PbF3 (Fm-3m)
functional: HSE06
theoretical bandgap: 3.17 eV

TiS3 (P21/m)
functional: HSE06+D3(BJ)
theoretical bandgap: 1.06 eV
observed: band gap = 1.3 eV

Li3As (Pm-3n), on the lattice of Li3P
functional: optB88-vdW
theoretical bandgap: 1.09 eV

FePt2Ni (P4/mmm), +0.5% biaxial strain in the (001) plane
functional: HSE03
theoretical bandgap: 0.00 eV

MoW3 (Immm), biaxial ε_∥ = -1%, (010) plane
functional: HSEsol
theoretical bandgap: 0.00 eV

SrCaI4 (P2/m), -2% biaxial strain in the (100) plane
functional: HISS+SOC
theoretical bandgap: 4.73 eV

chalcostibite CuSbS2 (Pnma), -1.5% biaxial strain in the (001) plane
functional: HSE06
theoretical bandgap: 1.69 eV
observed: unstrained CuSbS2 (Pnma): band gap = 1.4 eV (powder, diffuse reflectance)

SnSi7 (R3), biaxial ε_∥ = +4.5%, (0001) plane
functional: LDA
theoretical bandgap: 0.00 eV

Ca2MgNi2 (Immm)
functional: HSE06
theoretical bandgap: 0.00 eV

Rb4Li2BiSb (Amm2), +3% [001] uniaxial strain, lateral dimensions fixed
functional: mTASK
theoretical bandgap: 2.80 eV

matlockite-type BaFBr (P4/nmm)
functional: revM06
theoretical bandgap: 7.66 eV
observed: optical gap = 7.6 eV (excitation spectrum threshold)

B1 CdS, biaxial ε_∥ = +2%, (111) plane
functional: PBEsol
remark: doubtful: the gap is so narrow that the bands may be crossed or inverted
theoretical bandgap: 0.03 eV
observed: unstrained CdS (phase not stated): band gap = 2.42 eV (direct, bulk)

TaTiC2 (P4/mmm)
functional: HSE06
theoretical bandgap: 0.00 eV

LaHTe2 (P21/m)
functional: HSE12s
theoretical bandgap: 1.88 eV

Nb2Ag (I4/mcm)
functional: HISS
theoretical bandgap: 0.00 eV

TiMnRhGe (F-43m), biaxial ε_∥ = -1.6%, (001) plane
functional: HISS
theoretical bandgap: 1.20 eV

Ba2AlTaO6 (Fm-3m)
functional: PBEsol
theoretical bandgap: 3.65 eV

TiCuZnGe (Pmmm)
functional: r2SCAN
theoretical bandgap: 0.00 eV

Ba2N2F (C2/c), biaxial ε_∥ = +1%, (001) plane
functional: HSE06
remark: doubtful: a missing or small moment may come from starting with too little spin, or none
theoretical bandgap: 0.00 eV

TaNb3V2C3 (P3m1)
functional: HSE06
theoretical bandgap: 0.00 eV

MgSiAsP (I212121)
functional: WC
theoretical bandgap: 1.16 eV

Mg2CdZn2Se5 (R3m), in the Mg2CdZn2S5 lattice
functional: DD-RSH-CAM+SOC
theoretical bandgap: 3.19 eV

RbAu2PS4 (I222), on the lattice of RbAu2PSe4
functional: r2SCAN
theoretical bandgap: 1.89 eV

Ga7P5Sb2 (R3m), in the In7P5Sb2 lattice
functional: HSE06
theoretical bandgap: 0.00 eV